Calculated properties

| formula | symmetry | case | method | remark | result | experimental value |
|---|---|---|---|---|---|---|
| monoclinic MnCl2 (manganese chloride) | C2/m | under biaxial strain of +2.4% in the (001) plane | r²SCAN | - | magnetic moment 0.00 μB per atom | - |
| Rb3Lu2P3 | R-3m | - | PET-OMAD-S (machine-learned potential) | - | elastic constant C44 1.94 GPa | - |
| tetragonal Ba2ZrPbO6 (barium zirconium lead oxide) | P4/mmm | - | r²SCAN | - | electron effective mass 0.22 electron masses | - |
| Hf3S4Se2 | - | ultrathin sheet | DFT-LDA | - | hole mass (harmonic mean over directions) 0.205 m_e | - |
| BaPbO3 | Imma | +2.4% biaxial strain in the (001) plane | TPSS | - | computed smallest direct gap 0.365 eV | - |
| cubic Ga4C (gallium carbide) | P-43m | - | MACE-MPA-0 (machine-learned potential) | - | volume 16.6 Å³ per atom | - |
| γ-MoC | P-6m2 | +1% uniaxial strain along [0001] | DFT-LDA | - | volume 10.0 Å³ per atom | - |
| trigonal Mo2W2SSe7 | P3m1 | under biaxial strain of -0.8% in the (0001) plane | PBE+D3(BJ) | - | volume 19.2 Å³ per atom | - |
| Na3GaF6 | Fm-3m | - | AM05 | - | electron effective mass 0.55 electron masses | - |
| LiCuVO4 | Imma | -3% biaxial strain in the (010) plane | DFT-LDA | doubtful: the cell isn't fully relaxed | volume 9.2 Å³ per atom | unstrained LiCuVO4 (Imma): volume 10.29 Å³/atom (diffraction) |
| tetragonal YSi2TaO8 | I-4 | - | GGA-PBE | - | hole mass (harmonic mean over directions) 1.579 m_e | - |
| Pd3Co3GeSi2 | P-6 | - | AM05 | - | magnetic moment 0.20 μB per atom | - |
| tetragonal ZrOS | - | - | PET-OMat-S (machine-learned potential) | - | volume 13.9 Å³ per atom | ZrOS (P213): volume 15.40 Å³/atom (diffraction) |
| MoPdGe | P-62m | +3% biaxial strain in the (10-10) plane, other dimensions held | GGA-PBE | - | density of states within about 0.2 eV of the Fermi level 0.915 states/eV per atom; energy relative to the unstrained cell 32.97 meV/atom; mean in-plane stress, positive in tension 10.52 GPa | - |
| tetragonal Nb2CN | I4/mmm | - | DFT-LDA | doubtful: it includes the strain energy of another functional's geometry | formation energy -1.13 eV per atom | - |
| hcp Ni | P63/mmc | - | GGA-PBEsol | - | lattice constant a 2.447 Å; lattice constant c 4.014 Å; density 9.367 g/cm³; mean distance to the nearest neighbour 2.447 Å; shortest distance from Ni to its first shell of neighbours 2.447 Å; longest distance from Ni to its first shell of neighbours 2.454 Å | a = 2.5, c = 4.09 Å (α, hcp); Ni (α): density 8.9 g/cm³ (293 K) |